First-principles data

Zn2CdMn3Te6 [P312] was studied in DFT-LDA (remark: not the ground state), where its net magnetic moment μ equals 1.09 Bohr magnetons per atom.
A slab cut parallel to the (110) plane of NiAl (thickness ≈ 10 Å, Fe substituted for the outermost Al) was studied in WC, where its net magnetic moment μ equals 0.70 Bohr magnetons per atom.
Within DFT (PBEsol), the (110) surface of Heusler Ni2MnSn [Fm-3m] (8.4 Å film) is found to have a net magnetic moment μ of 1.08 Bohr magnetons per atom.
CdCl2-type CoCl2 was studied in rVV10, where its net magnetic moment μ equals 1.00 Bohr magnetons per atom.
Within PBEsol+U, the (0001) surface of ilmenite NiTiO3 [R-3] (13.8 Å film) is found to have a net magnetic moment μ of 0.40 Bohr magnetons per atom.
A (0001) slab of dhcp Co (10.1 Å thick film) was studied in DFT (PBE), where its net magnetic moment μ equals 1.65 Bohr magnetons per atom.
Within DFT (PBEsol), L12 Ni3Fe [Pm-3m] is found to have a net magnetic moment μ of 1.19 Bohr magnetons per atom. Experimentally, Ni3Fe (Pm-3m) has a saturation moment per atom of 1.183 μB (magnetic induction).
A free-standing 2D crystal of BiCrS2Br2 [Pmm2] (2 layers thick) was studied in rev-vdW-DF2, where its net magnetic moment μ equals 0.50 Bohr magnetons per atom.
Ni2MnGa [I4/mmm] was studied in DFT-LDA, where its net magnetic moment μ equals 0.98 Bohr magnetons per atom. In the lab, Ni2MnGa (Fm-3m) shows a saturation moment per atom of 1.04 μB.
A slab cut parallel to the (100) plane of RuCoGeSi (slab thickness of about 14 Å, indexed in the ordered cell, Ge atoms nearest the surface replaced with Sn) was studied in DFT (PBEsol), where its net magnetic moment μ equals 0.07 Bohr magnetons per atom.
The (001) surface of rutile MnF2 [P42/mnm] (9.9 Å film) was studied in WC (remark: not the ground state), where its net magnetic moment μ equals 1.67 Bohr magnetons per atom.
Within DFT (PBEsol), a (10-10) slab of NiPt [R-3m] (6.2 Å thick film) is found to have a net magnetic moment μ of 0.56 Bohr magnetons per atom.
Within vdW-DF-cx, a free-standing 2D crystal of rhombohedral CrCl3 (1 monolayer) is found to have a net magnetic moment μ of 0.75 Bohr magnetons per atom.
The (11-20) surface of NaCrSe2 [R-3m] (7.6 Å film) was studied in HSEsol, where its net magnetic moment μ equals 0.75 Bohr magnetons per atom.
Within DFT (PBEsol), a (111) slab of L12 MnNi3 (8.1 Å thick film) is found to have a net magnetic moment μ of 1.30 Bohr magnetons per atom.
HfNbTiGeO8 [P222] was studied in DFT (PBEsol), where its net magnetic moment μ equals 0.08 Bohr magnetons per atom.